{"compound": "CaAlC₂", "space_group": "P1", "method": "r2SCAN+rVV10", "volume [Å³ per atom]": 13}
{"compound": "BiCoGaO₄(O₂)", "space_group": "Pnma", "method": "r2SCAN+U+rVV10", "volume [Å³ per atom]": 12}
{"compound": "calcium metaborate", "space_group": "Pccn", "method": "r²SCAN", "volume [Å³ per atom]": 9, "measured": "volume = 10.35 Å³/atom (diffraction)"}
{"compound": "YRhSe₃", "space_group": "C2/m", "system": "NSP calculation", "method": "r2SCAN+rVV10", "volume [Å³ per atom]": 23}
{"compound": "Al₃SiBC₄", "space_group": "R3m", "method": "r²SCAN", "volume [Å³ per atom]": 11}
{"compound": "Ca3NbO5", "space_group": "P21/c", "method": "HSE06", "volume [Å³ per atom]": 13}
{"compound": "NaIn₂Bi", "space_group": "P4/mmm", "method": "r²SCAN", "volume [Å³ per atom]": 27}
{"compound": "BiCuInSe₄", "space_group": "Imma", "method": "r2SCAN+rVV10", "volume [Å³ per atom]": 25}
{"compound": "BaMn2SbP", "space_group": "Cmcm", "method": "r²SCAN", "volume [Å³ per atom]": 25}
{"compound": "ScMoO₃", "space_group": "R3c", "method": "r2SCAN+U", "volume [Å³ per atom]": 12}
{"compound": "InSbSiSe₅", "space_group": "P1̄", "method": "r2SCAN+rVV10", "volume [Å³ per atom]": 28}
{"compound": "MoFe₃Al₆Si₂", "space_group": "P4/nmm", "method": "PBEsol", "volume [Å³ per atom]": 13}
{"compound": "ZnNbF6", "space_group": "P21/c", "method": "r²SCAN", "volume [Å³ per atom]": 11}
{"compound": "CoAlCrBSe₆", "space_group": "P3̄", "method": "r2SCAN+rVV10", "volume [Å³ per atom]": 20}
{"compound": "Ca₂ZnO₃", "space_group": "Cmc2₁", "method": "r²SCAN", "volume [Å³ per atom]": 15}
{"compound": "SrMo2O5", "space_group": "Pmmm", "method": "r²SCAN", "volume [Å³ per atom]": 14}
{"compound": "CuAl₃O₅", "space_group": "P2₁/m", "method": "r²SCAN", "volume [Å³ per atom]": 9}
{"compound": "MgSc₃GeN₅", "space_group": "P1", "method": "r²SCAN", "volume [Å³ per atom]": 11}
{"compound": "Sc₂MoN", "space_group": "P4/mmm", "method": "r²SCAN", "volume [Å³ per atom]": 15}
{"compound": "HgW₆O₁₈", "space_group": "Pmc2₁", "method": "HSE06", "volume [Å³ per atom]": 15}
{"compound": "Zn₃SnSe₅", "space_group": "P6₃/mmc", "method": "r2SCAN+rVV10", "volume [Å³ per atom]": 24}
{"compound": "Ba3RhAs3", "space_group": "C2/m", "method": "r²SCAN", "volume [Å³ per atom]": 30}
{"compound": "LiFeSe₂", "space_group": "P4₂/mcm", "method": "r2SCAN+rVV10", "volume [Å³ per atom]": 23}
{"compound": "CaIrAl₂", "space_group": "Cmcm", "method": "r²SCAN", "volume [Å³ per atom]": 20}
{"compound": "Zr₇B₈N₃", "space_group": "P3̄m1", "method": "r²SCAN", "volume [Å³ per atom]": 11}
{"compound": "PtAl₄Ge₅", "space_group": "P1̄", "method": "r²SCAN", "volume [Å³ per atom]": 20}
{"compound": "AuSbF2", "space_group": "Cmcm", "method": "r²SCAN", "volume [Å³ per atom]": 21}
{"compound": "Ga5Ge3", "space_group": "P-43m", "method": "r²SCAN", "volume [Å³ per atom]": 24}
{"compound": "V₂SiO₅", "space_group": "Fddd", "method": "r2SCAN+U", "volume [Å³ per atom]": 11}
{"compound": "Ba₃Zn₂O₅", "space_group": "C2", "method": "r²SCAN", "volume [Å³ per atom]": 18}
{"compound": "In₂TeS₅", "space_group": "P1̄", "method": "r2SCAN+rVV10", "volume [Å³ per atom]": 24}
{"compound": "Be6SiC4", "space_group": "P-4m2", "method": "r²SCAN", "volume [Å³ per atom]": 7}